## Pt2Nb2Sr (I4/mmm)
HISS results
calculated band-gap energy: 0.00 eV

## La2P (Pnnm)
r2SCAN results
calculated band-gap energy: 0.00 eV

## ZrRhAu2 (P4/mmm)
r2SCAN results
calculated band-gap energy: 0.00 eV

## Cs2PbBr6 (Fm-3m), on the lattice of Cs2TiBr6
r2SCAN results
calculated band-gap energy: 0.44 eV

## Sn3NbS7Se (P3m1)
rVV10 results
calculated band-gap energy: 0.00 eV

## wolframite-type InVO4 (P2/c), -0.75% biaxial strain in the (100) plane
MS0 results
calculated band-gap energy: 2.17 eV

## Au2PtHf (P4/mmm)
BEEF-vdW results
calculated band-gap energy: 0.00 eV

## LaBr3 (Cmcm)
DD-RSH-CAM results
calculated band-gap energy: 4.77 eV
experimental value: LaBr3 (P63/m): optical gap = 5.4 eV (10 K, synchrotron luminescence excitation spectra)

## Ga3Al2P2Sb3 (R3m)
mBEEF results
calculated band-gap energy: 0.56 eV

## Nb4C2SeSTe2 (Cm), +1.5% isotropic strain within the (100) plane
r²SCAN+D3(BJ) results
calculated band-gap energy: 0.00 eV

## HfRb2BrI5 (I4mm)
DD-r²SCANH+SOC results
calculated band-gap energy: 3.84 eV

## rutile SnO2 (P4_2/mnm), +1% isotropic strain within the (100) plane
TASK results
calculated band-gap energy: 2.68 eV
experimental value: unstrained SnO2 (P42/mnm): band gap = 3.54 eV

## WYN3 (Pm)
DD-PBE0 results
calculated band-gap energy: 1.46 eV

## SnCu2MgSSe3 (Cm)
HSE06 results
calculated band-gap energy: 1.15 eV

## Ti2Se (P6_3/mmc)
optB88-vdW results
calculated band-gap energy: 0.00 eV

## AlGaN2 (Cm), +0.75% [100] uniaxial strain
r²SCAN+D4 results
calculated band-gap energy: 3.44 eV